First-principles data

## MgPb3Se3Te in Pmm2
DFT-LDA results
median energy of optical excitations: 2.364 eV

## Ni8Ge in I4/mmm
SevenNet-l3i5 (machine-learned potential) results
frequency of the lowest Γ-point optical mode (negative values denote imaginary frequencies): 134.9 cm-1

## Pb3MgS4 in P4/mmm, +1% (001) biaxial strain
HSE06 hybrid DFT results
strain perpendicular to the (001) plane: -0.331 %

## Cu7Pb in I4/mmm
MACE-MPA-0 (machine-learned potential) results
frequency of the lowest Γ-point optical mode (negative values denote imaginary frequencies): 37.27 cm-1

## VS2H in R3m
DFT-LDA results
C13: 15.73 GPa
C33: 42.48 GPa
C44: 19.69 GPa
Poisson's ratio (Voigt–Reuss–Hill average): 0.217

## Al5PSb4 in R3m, +1.5% biaxial strain in the (0001) plane
OFR2 results
directionally averaged hole effective mass (harmonic mean): 0.213 m0

## Ti3TaC3 in Cmcm, +0.8% (010) biaxial strain
r2SCAN meta-GGA results
cell length a: 8.781 Å
b: 8.587 Å
c lattice constant: 4.361 Å
density ρ: 7.283 g/cm3
nearest-neighbor distance averaged over all atoms: 2.116 Å
shortest Ta–neighbor distance in the first coordination shell: 2.158 Å

## ZrAgZn in P-62m
DFT (PBEsol) results
average volume per atom: 17.8 A^3/atom

## HfSn2S3Se3 in R3
RPA@r²SCAN results
ΔEf: -0.83 eV/atom

## AlSH in P-6m2
DFT (PBEsol) results
ΔEf: -0.23 eV/atom

## Cd5ZnSe4Te2 in P3m1
r2SCAN meta-GGA results
calculated VBM–CBM gap: 0.42 eV

## Pb6SnSSe6 in R3m
MACE-MPA-0 (machine-learned potential) results
C44: 32.22 GPa
Poisson's ratio (Voigt–Reuss–Hill average): 0.291
longitudinal sound speed in the polycrystalline material: 3.123 km/s
polycrystalline shear wave velocity: 1.696 km/s
Debye temperature from elastic wave velocities: 182.5 K

## YNaGe2S4 in P2/m
SCAN+rVV10 results
average volume per atom: 20.9 A^3/atom

## SrSe2 in Pnma
DFT (PBEsol) results
remark: doubtful: the k-mesh, or the interpolation on it, may be too coarse
nearest-neighbor distance averaged over all atoms: 2.722 Å
c lattice constant: 5.130 Å
average distance from the Se site to the atoms in its nearest-neighbour shell: 2.573 Å

## GeGaF5 in C2/c, same cell size and shape as SnGaF5
DFT (PBEsol) results
onset of the high-absorption region (α ≥ 10/μm): 4.389 eV
reflectance at 589 nm: 6.955 %
index of refraction at 589 nm: 1.716
k at 589 nm: 0.000
index of refraction at 193 nm: 2.033
k at 193 nm: 0.733

## 2H-PbI2
DFT-LDA results
average volume per atom: 39.1 A^3/atom
experiment: volume 41.79 Å³/atom (diffraction)

## LiZrPtGa in F-43m
DFT (PBEsol) results
remark: without LO-TO splitting
highest phonon wavenumber at q = 0 (without LO–TO splitting): 390 cm-1

## CIAs in Pmmn
r²SCAN+D3(BJ) results
directionally averaged hole effective mass (harmonic mean): 1.397 m0

## ScBr2I in P63/mmc
PET-OMat-S (machine-learned potential) results
average volume per atom: 33.7 A^3/atom

## Ti3S2Te4 in P3m1
BEEF-vdW results
remark: doubtful: it includes the strain energy of another functional's geometry
ΔEf: -0.90 eV/atom

## In2GaP2As in Immm, at p = 10 GPa
MS-PBEl results
calculated VBM–CBM gap: 0.00 eV

## NiZnAs in P4/nmm
r2SCAN meta-GGA results
ΔEf: -0.25 eV/atom

## In2SeS in R3m
PET-OMat-S+D3(BJ) (machine-learned potential) results
bulk modulus: 28 GPa

## Pb2SeS3 in Pma2
HSE06 hybrid DFT results
density ρ: 6.652 g/cm3
nearest-neighbor distance averaged over all atoms: 2.449 Å
cell length a: 7.632 Å
b: 6.217 Å
c lattice constant: 6.204 Å